DFT results

YCuCoP2 (I-4m2), -1.5% uniaxial strain along [001] by DFT (LDA) -> computed band gap 0.00 eV
Co3 Cs2 F9 K1 (P6_3/mmc) by DFT (r2SCAN) -> computed gap between occupied and unoccupied bands at the sampled k-points (may overestimate the band gap, reported as 0 below 0.1 eV) 1.51 eV
Ag1 Au1 Sb2 (Cmmm) by revPBE -> D(E) averaged from about 0.2 eV below to about 0.2 eV above E_F 0.387 states/eV per atom, Fermi velocity averaged over the Fermi surface 12.42 10⁵ m/s
SnGeSb4Te8, sheet, -0.8% uniaxial strain in its plane, at right angles to a shortest lattice vector by hybrid DFT (HSE06) -> computed minimum direct band gap 0.549 eV
WSeTe (P63mc), +0.75% biaxial strain in the (0001) plane by HSE06@PBE -> computed band gap 1.03 eV
carbon (Fd-3m), P = 1.5 GPa by DFT (LDA) -> G_VRH 548.0 GPa, E_Hill 1187 GPa, second-order elastic constant C11 1115 GPa, second-order elastic constant C12 154.9 GPa, second-order elastic constant C44 598.7 GPa [observed: C (Fd-3m) at ambient pressure: C44 = 578 GPa (single crystal, 300 K); C (cubic, Fd-3m) at ambient pressure: C11 = 1076.4 GPa (298 K); C (diamond, Fd-3m) at ambient pressure: shear modulus = 540 GPa, Young's modulus = 1000 GPa (298 K), C12 = 125 GPa (300 K)]
Fe (I4/mmm), -1.5% biaxial strain in the (001) plane by MACE-MPA-0 (machine-learned potential) (remark: doubtful) -> E_strained − E_unstrained 2.143 meV atom⁻¹, mean in-plane normal stress in the tension-positive convention -2.578 GPa
Ge2 Nb1 Ta1 (R-3m) by DFT (r2SCAN) -> D(E) averaged from about 0.2 eV below to about 0.2 eV above E_F 0.617 states/eV per atom, Fermi velocity averaged over the Fermi surface 4.741 10⁵ m/s